DFT results

Cr3Si (space group Fm-3m)
functional: MACE-MPA-0 (machine-learned potential)
formation energy: -0.17 eV/atom
lab value: Cr3Si (Pm-3n): formation enthalpy = -30 kcal/mol, or -0.325 eV/atom (298 K)

HfZr3Ta2N6 (space group C2)
functional: PET-OMAD-S (machine-learned potential)
remark: doubtful: the cell and its end members may not have kept one structure
energy of mixing from Hf2TaN3 and Zr2TaN3 in the Immm structure: -3.613 meV/atom

InGa2P2As (space group I-4m2), +2.4% biaxial strain in the (001) plane
functional: PBEsol on HSE06 bands+SOC
electron mobility at 300 K (mean over directions): 3652 cm²/(V s)
electron mobility at 300 K (in the strained plane, on average): 3748 cm²/(V s)
electron mobility at 300 K (normal to the strained plane): 3460 cm²/(V s)
hole mobility at 300 K (mean over directions): 314.5 cm²/(V s)
hole mobility at 300 K (in the strained plane, on average): 258.6 cm²/(V s)
hole mobility at 300 K (normal to the strained plane): 426.2 cm²/(V s)

Cd5Se3Te2 (space group Imm2)
functional: DFT-PBEsol
calculated smallest direct gap: 0.393 eV
lab value: CdSe0.6Te0.4 (hexagonal, P63mc): band gap = 1.55 eV (film, optical absorption)

PTeS (space group C2/m)
functional: DFT-PBEsol
remark: doubtful: the cell is unstable against strain in DFT
bulk modulus: 29 GPa

CsPSSe₂ (space group Immm)
functional: PBEsol+D3(BJ)
remark: doubtful: it relaxed to a cell whose proportions differ from the given one's by over 8%
formation energy: -0.62 eV/atom

TiVCo2Sb2 (space group P-4m2)
functional: DFT-r2SCAN
magnetic moment: 0.17 μB/atom

ordered Zr₀.₅Ti₀.₅N (space group C2/m)
functional: DFT-r2SCAN
density: 6.432 g/cm³
mean distance to the nearest neighbour: 2.186 Å
mean distance from Zr to its 6 nearest neighbours: 2.259 Å

MgSnO3 (space group P21/m)
functional: PBEsol+D3
calculated band gap: 1.53 eV
lab value: MgSnO3 (phase not stated): optical gap = 3.38 eV (film, direct allowed, spray-deposited from 1:1 Mg:Sn solution, annealed at 500 C, Tauc plot)

ZrPtCuSn (space group F4̄3m)
functional: DFT-r2SCAN
density of states within about 0.2 eV of the Fermi level: 0.357 states/eV per atom
mean Fermi velocity: 6.265 10⁵ m/s

K₂YBiS₄ (space group P2/m), +0.75% uniaxial strain along [100]
functional: mTASK
calculated band gap: 3.33 eV

BeCdHg₂Te₄ (space group P4̄2m)
functional: DFT-HSE06
calculated smallest direct gap: 1.175 eV